Calculated properties

r2SCAN gives tetragonal Ba3Fe4Zn2As4P2 (I4mm, No. 107) a V/N of 21 Å³ per atom.

r2SCAN gives YCo3Si (I-4m2) a V/N of 15 Å³ per atom.

As measured, Y2O2(O2) (P21/c) has a volume of 17.16 Å³/atom (diffraction). r2SCANh predicts that monoclinic Y2O2(O2) (C2/m, No. 12) has a V/N of 12 Å³ per atom.

r2SCAN+rVV10 predicts that monoclinic ZrSnS4 (zirconium tin sulfide) (C2/m, No. 12) has a V/N of 25 Å³ per atom.

r2SCAN predicts that rhombohedral Ca4C3 (calcium carbide) (R-3, No. 148) has a V/N of 26 Å³ per atom.

r2SCAN gives monoclinic NbCrPt5 intermetallic (Pm, No. 6) a V/N of 15 Å³ per atom.

r2SCAN gives monoclinic Ba2MoSnAs4 (barium molybdenum tin arsenide) (P2_1, No. 4) a V/N of 29 Å³ per atom.

r2SCAN+rVV10 predicts that monoclinic Mn2Sc2S5 (manganese scandium sulfide) (P2/c, No. 13) has a V/N of 21 Å³ per atom.

r2SCAN+rVV10 gives trigonal Mn2PdBi2 intermetallic (P3m1, No. 156) a V/N of 22 Å³ per atom.

r2SCAN+rVV10 predicts that monoclinic Sb2B9N9HBr3 (C2, No. 5) has a V/N of 14 Å³ per atom.

r2SCAN predicts that orthorhombic Mg2BeO3 (magnesium beryllium oxide) (Cmc2_1, No. 36) has a V/N of 9 Å³ per atom.

r2SCAN gives MnCoB (Ima2) a V/N of 9 Å³ per atom.

r2SCAN gives monoclinic Zr7N (zirconium nitride) (P2_1/m, No. 11) (non-spin-polarized) a V/N of 21 Å³ per atom.

r2SCAN gives monoclinic V3SnSb2 (vanadium tin antimonide) (P2_1/m, No. 11) a V/N of 21 Å³ per atom.

r2SCAN gives monoclinic Rb2K2ZrPo4 (P2_1/c, No. 14) a V/N of 47 Å³ per atom.

r2SCAN+rVV10 gives tetragonal Ru3AlSb4 (ruthenium aluminum antimonide) (P-4n2, No. 118) a V/N of 19 Å³ per atom.